| compound | symmetry | system | functional | remark | result | experiment |
|---|---|---|---|---|---|---|
| ordered Hf0.5Zr0.5O2 | P-4m2 | uniaxially strained by -1% along [001] | PW91 | - | V/N 11.3 Å³ per atom | - |
| RuNiCl6 | - | ultrathin sheet, under an in-plane biaxial strain of +1% | GGA-PBEsol | - | calculated Eg 0.41 eV | - |
| sodium zinc orthosilicate | Pc | (001) biaxial strain, ε = -1.2% | revPBE | - | calculated Eg 3.63 eV | - |
| Sb2SeTe2 | - | ultrathin sheet, under an in-plane biaxial strain of +0.75% | LDA | doubtful | E_vac − E_CBM 4.87 eV | - |
| ordered CoGe0.4Si0.6 | P4/mmm | - | SevenNet-0 (machine-learned potential) | - | heat of formation -0.31 eV/atom | - |
| gamma-CuI | F-43m | - | GGA-PBE | doubtful | speed of sound (longitudinal, polycrystalline) 3.224 km s⁻¹ | longitudinal speed of sound = 2.797 km/s (zincblende, single crystal, 300 K, Hill average of single-crystal constants, ultrasonic pulse) |
| GaSBr | Pmmn | - | revPBE+D3 | without LO-TO splitting | highest Γ-point phonon frequency 334 cm^-1 | - |
| La2PbSnO6 | I4/m | - | GGA-PBE | - | heat of formation -2.22 eV/atom | - |
| WSiC2 | Pm | - | GGA-PBE | - | calculated Eg 0.00 eV | - |
| GeTaCSn | Pmm2 | - | GGA-PBE | - | V/N 19.9 Å³ per atom | - |
| ordered ReSe1.5Te0.5 | - | ultrathin sheet | GGA-PBEsol | doubtful | work function Φ 4.26 eV | - |
| Ba2LaTaO6 | C2/m | (001) biaxial strain, ε = -1% | GGA-PBEsol | - | V/N 15.8 Å³ per atom | - |
| Ni | Fm-3m | - | LDA | doubtful: it includes the strain energy of another functional's geometry | energy relative to bcc -110.9 meV atom⁻¹ | - |
| β-cristobalite silica | I-42d | - | revPBE+D3(BJ) | - | calculated minimum direct energy gap 6.782 eV | SiO2 (P42/mnm): optical gap = 8.75 eV (single crystal, 290 K, optical absorption threshold) |
| Ni2PtPd | Pmmm | - | GGA-PBE | - | V/N 13.3 Å³ per atom | - |
| ordered Sn0.5Si0.5C | P3m1 | - | LDA | without LO-TO splitting | highest Γ-point phonon frequency 853 cm^-1 | - |